DFT results

At the DD-r2SCANH level, cesium rubidium cadmium phosphide (Cs2Rb2CdP2) (No. 166) shows a calculated band gap of 1.79 eV.
According to rVV10, Te2AsPI2 (No. 6) has a highest zone-centre vibration of the computed cell of 256.8 cm⁻¹ and an energy of mixing from TeAsI and TePI in the P3m1 structure of -1.362 meV/atom.
At the PET-OMat-S+D3(BJ) (machine-learned potential) level, ordered AlI0.5Cl0.5Br2 (No. 1) shows a shear modulus (Hill average) of 9.89 GPa, a Young's modulus (Hill average) of 24.92 GPa and a Poisson's ratio (Hill average) of 0.260.
At the PET-OMAD-S (machine-learned potential) level, the Zr-Au-Ag compound ZrAuAg2 (No. 119) (remark: without LO-TO splitting) shows a top optical phonon of 179 cm⁻¹.
At the DFT (r2SCAN) level, CuNb3O8 (C2/c) shows an energy of formation of -2.57 eV per atom.
In the lab, unstrained CaMoO4 (I41/a) shows a band gap of 4.76 eV (single crystal, optical absorption edge). According to DFT (r2SCAN), powellite (CaMoO4) (+1.5% uniaxial strain along [110]) has a calculated smallest direct gap of 3.774 eV.
According to DFT (PBEsol), tantalum cobalt phosphide (Ta2CoP) (No. 38) has a bulk modulus of 252 GPa.
At the hybrid DFT (HSE06) level, the Mg-Hf-Au compound MgHf2Au3 (No. 123) shows a lowest optical phonon at the zone centre (negative if imaginary) of 49.13 cm⁻¹.
When unstrained VSi2 (P6222) is measured, the band gap is 0 eV (a metal, no gap). At the DFT (PBEsol) level, hexagonal VSi2 (+2.4% uniaxial strain along [11-20], other dimensions held) shows a calculated band gap of 0.00 eV.
At the PET-OMat-S (machine-learned potential) level, ordered Mo0.5W0.5V4 (No. 2) shows a volume of 13.9 Å³ per atom.
According to SCAN, the Co-Al compound Co3Al (No. 225) has a calculated band gap of 0.00 eV.
At the DFT (PBEsol) level, ordered Cs0.5Rb0.5BiS2 (No. 5) shows a lowest optical phonon at the zone centre (negative if imaginary) of 33.60 cm⁻¹, a mean electronic relative permittivity of 5.211 and a long-wavelength refractive index (mean over directions) of 2.283.
According to DFT (r2SCAN), vanadium molybdenum phosphide (VMoP2) (No. 26) (2 + 2 superlattice) has a volume of 13.8 Å³ per atom.
At the DFT (PBEsol) level, ordered Ag2ZrSe1.5S1.5 (No. 8) (remark: doubtful) shows a mean electronic relative permittivity of 11.24 and a long-wavelength refractive index (mean over directions) of 3.352.
At the mTASK level, SrPb2O2Br2 (No. 12) shows a calculated band gap of 4.05 eV.
At the r2SCAN+D3(BJ) level, KRb3SeSO6 (No. 156) (remark: doubtful: the cell and its end members may not have kept one structure) shows an energy of mixing from K4SeSO6 and Rb4SeSO6 in the P3m1 structure of -14.46 meV/atom.
At the SCAN0 level, ordered MgGe0.5Si0.5P2 (No. 82) (on the lattice of Mg2SnSiP4) shows a calculated band gap of 3.17 eV.
At the MACE-MPA-0 (machine-learned potential) level, ordered InAs0.25P0.25Sb0.5 (No. 82) shows a longitudinal speed of sound in a polycrystal of 3.651 km/s, a transverse speed of sound in a polycrystal of 1.867 km/s and an elastic Debye temperature of 196.7 K.
At the BEEF-vdW level, calcium magnesium gold silicide (CaMgAu2Si) (No. 119) shows a volume of 21.5 Å³ per atom.
According to EAM (force field), the Ta-Co compound Ta2Co (No. 140) (-1% biaxial strain in the (110) plane) (remark: without LO-TO splitting) has a top optical phonon of 315 cm⁻¹.
According to hybrid DFT (HSE06), MgCu2SiOTe3 (No. 8) has a calculated band gap of 0.75 eV.
According to hybrid DFT (HSE06), zinc rhodium nickel carbide (ZnRh2NiC) (No. 123) has a lowest optical phonon at the zone centre (negative if imaginary) of 105.5 cm⁻¹.
According to DFT (PBEsol), Ba2SrSO6 (Fm-3m) has an energy of formation of -2.33 eV per atom.
At the PET-OMAD-S (machine-learned potential) level, the Ti-Ta-W-Al compound TiTaWAl (No. 216) shows a shear modulus (Hill average) of 52.86 GPa, a Young's modulus (Hill average) of 144.1 GPa, an elastic constant C11 of 203.4 GPa, an elastic constant C12 of 160.6 GPa, an elastic constant C44 of 95.25 GPa and a Poisson's ratio (Hill average) of 0.363.
According to DD-RSH-CAM, In2Al3GaAs4P2 (No. 8) (at 3 GPa) has a calculated band gap of 1.52 eV.
At the PBEsol+U level, sodium copper aluminum oxide (NaCuAl2O4) (No. 166) (1 + 1 superlattice) shows a mean electron mass of 0.43 electron masses.
At the hybrid DFT (HSE06) level, InAl2PAs2 (I-4m2) (at 1 GPa) shows a calculated band gap of 2.03 eV.
As measured, TaPt3 (Pmmn) has a volume of 15.39 Å³/atom (diffraction). At the hybrid DFT (HSE06) level, the Ta-Pt compound TaPt3 (No. 221) shows a volume of 15.5 Å³ per atom.
According to DFT (r2SCAN), B3As2Sb (Imm2) (-1.5% uniaxial strain along [010]) has an energy relative to the unstrained cell of 3.138 meV/atom and a uniaxial stress, positive in tension of -4.434 GPa.
At the DFT (PBEsol) level, InGa3PSb3 (Pmm2) shows an energy of formation of -0.14 eV per atom.
As measured, MgS (cubic, Fm-3m) has a density of 2.68 g/cm³ (theoretical density). At the DFT (r2SCAN) level, MgS (P42/mnm) shows a density of 1.979 g/cm³, a mean distance to the nearest neighbour of 2.431 Å, a lattice constant a of 6.821 Å, a lattice constant c of 4.066 Å and a mean distance from the S site to its 4 nearest neighbours of 2.450 Å.
At the DFT (r2SCAN) level, ZrMoN (P4/nmm) (+1% uniaxial strain along [110], other dimensions held) shows a calculated band gap of 0.00 eV.